DFT (PBEsol) run on PbSrF₄ (R3̄m), at the lattice parameters of BaSrF₄ (remark: without LO-TO splitting) finished: highest-frequency Γ mode without LO–TO splitting = 280 cm-1
DFT (PBE) run on CdHgSeTe (R3m) (remark: without LO-TO splitting) finished: highest-frequency Γ mode without LO–TO splitting = 149 cm-1
DFT (PBE) run on ordered W₀.₅Mo₀.₅O₃ (P4mm) (remark: without LO-TO splitting) finished: highest-frequency Γ mode without LO–TO splitting = 985 cm-1
DFT (LDA) run on ordered CdCl₁.₅Br₀.₅ (P3m1) (remark: without LO-TO splitting) finished: highest-frequency Γ mode without LO–TO splitting = 249 cm-1
rigid-ion Morse (force field) run on tetragonal BaTiO3 (P4mm), +1.5% biaxial strain in the (001) plane, other dimensions held (remark: doubtful; without LO-TO splitting) finished: highest-frequency Γ mode without LO–TO splitting = 623 cm-1 [experimental value: unstrained BaTiO3 (P4mm): highest zone-centre phonon 519 cm⁻¹ (polycrystal, Raman)]
r2SCAN+D3(BJ) run on BiSbSe₃ (R3m) (remark: without LO-TO splitting) finished: highest-frequency Γ mode without LO–TO splitting = 200 cm-1
DFT (r2SCAN) run on GaBP2 (P-4m2), on the lattice of InBP2 (remark: without LO-TO splitting) finished: highest-frequency Γ mode without LO–TO splitting = 595 cm-1
PET-OMat-S (machine-learned potential) run on TlCuZrN₂ (P4̄m2) (remark: without LO-TO splitting) finished: highest-frequency Γ mode without LO–TO splitting = 494 cm-1